Formula  Space group  Case  Method  Remark  Result  experiment
SrCaSnPbTe₄  P2/m, monoclinic  [010] axis strained by +3%, remaining dimensions unchanged  DFT-HSE06  -  ⟨dNN⟩ 3.232 angstrom; smallest first-neighbour distance of lead 3.297 angstrom; d_max from Pb to its first coordination shell 3.333 angstrom  -
L10 CoPt  -  -  DFT-PBEsol  -  unit-cell edge length a 2.656 angstrom; c 3.662 angstrom; calculated density 16.33 g cm⁻³; ⟨dNN⟩ 2.623 angstrom; smallest first-neighbour distance of platinum 2.623 angstrom; d_max from Pt to its first coordination shell 2.656 angstrom  a = 2.691, c = 3.684 Å (diffraction); CoPt (phase not stated): density = 15.7 g/cm³ (X-ray density)
In₂HfSiO₇  Cm, monoclinic  -  DFT-PBEsol  -  calculated direct band gap 2.756 eV  -
NbMoSe4  R3m  at 4 GPa  rev-vdW-DF2  -  volume per atom 20 Å³ per atom  -
Y₂Fe₂In intermetallic  Cmmm, orthorhombic  +1.6% (010) biaxial strain  DFT-r2SCAN  -  unit-cell edge length a 3.757 angstrom; b-axis lattice constant 13.32 angstrom; c 4.206 angstrom; calculated density 6.380 g cm⁻³; ⟨dNN⟩ 2.568 angstrom; smallest first-neighbour distance of iron 2.112 angstrom  -
iron palladium sulfide FePdS₂  P6̄m2, hexagonal  -  HISS  doubtful  volume per atom 18 Å³ per atom  -
CuAu-ordered InGaP₂  -  -1.2% (001) biaxial strain  DFT-PBEsol  -  effective mass of electrons 0.08 m0  InGaP2 (alloy, F-43m): electron mass = 0.092 m_e (film, optically detected cyclotron resonance)
BaAl₄ intermetallic  I4/mmm, tetragonal  -  DFT-PBEsol  without LO-TO splitting  top zone-centre optical mode 342 cm^-1  -
Pd₃Al intermetallic  I4/mmm, tetragonal  -  EAM (force field)  doubtful: it relaxed to a cell whose proportions differ from the given one's by over 8%  G_VRH 41.58 GPa; E_Hill 114.1 GPa; elastic stiffness coefficient c11 184.8 GPa; elastic stiffness coefficient c12 134.1 GPa; elastic stiffness coefficient c13 129.9 GPa; elastic stiffness coefficient c33 177.1 GPa  -
barium hafnium oxide BaHf₄O₉  Pmmn, orthorhombic  -  evGW0@r²SCAN  -  calculated energy band gap 6.2 eV  -
BaPtSi3  I4mm  -4.5% biaxial strain in the (001) plane  DFT-r2SCAN  -  εzz (z normal to the (001) plane) 3.681 %  -
Hf₂Mn₃Fe intermetallic  R3̄m, rhombohedral  +2.25% (101̄0) biaxial strain  DFT-PBEsol  -  total magnetic moment per atom 0.5 Bohr magnetons per atom  -
Sc3PtMn2  P4/mmm  -  PBEsol+DMFT  -  max. long-lived d moment (PM state) 3.162 μ_B; largest instantaneous d-shell magnetic moment 3.391 μ_B  -
1T-VS₂  P3̄m1, trigonal  at p = 3 GPa  SCAN+rVV10  -  calculated energy band gap 0.0 eV  -
Sc₃SiS₂  Immm, orthorhombic  -0.5% (001) biaxial strain  DFT-PBEsol  -  volume per atom 18 Å³ per atom  -
Lu₂ZnNi₂ intermetallic  Immm, orthorhombic  -  optPBE-vdW  -  ΔEf -0.5 eV per atom  -
Sc₂PAlO₆  R3, rhombohedral  -  AM05  -  calculated energy band gap 2.6 eV  -
Sc₅SiTe₄  I4/m, tetragonal  +4.5% (001) biaxial strain  PET-OMAD-S (machine-learned potential)  -  strain energy per atom 42.96 meV per atom; mean in-plane stress (negative in compression) 5.541 GPa  -
Mn₂CoFe₃ intermetallic  Cmmm, orthorhombic  -  SOGGA  -  DOS within ~0.2 eV of EF 1.497 states/eV per atom; DOS spin polarization near EF 2.51 %; max. atomic spin moment ms 1.043 μ_B  -
A15 Nb₃Ir  -  (111) in-plane biaxial strain of +2.4%, no out-of-plane cell relaxation  DFT (LDA)  -  DOS within ~0.2 eV of EF 0.708 states/eV per atom  -
SrSiCl₆  Fm3̄m, cubic  -  HSEsol+SOC  doubtful  hole effective mass mh* harmonically averaged over directions 2.121 m0  -
PbZrS3  Pm-3m  -  DFT (LDA)  without LO-TO splitting  top zone-centre optical mode 379 cm^-1  -
V₂CoMg intermetallic  F4̄3m, cubic  -  DFT (LDA)  -  DOS within ~0.2 eV of EF 0.779 states/eV per atom; mean Fermi speed 1.735 10⁵ m/s; DOS spin polarization near EF -22.97 %; max. atomic spin moment ms 1.613 μ_B  -
Lu3CP  Cmcm  -  DFT-HSE06  -  lowest q = 0 optical phonon frequency ν_opt (minus sign if imaginary) 57.32 cm^-1  -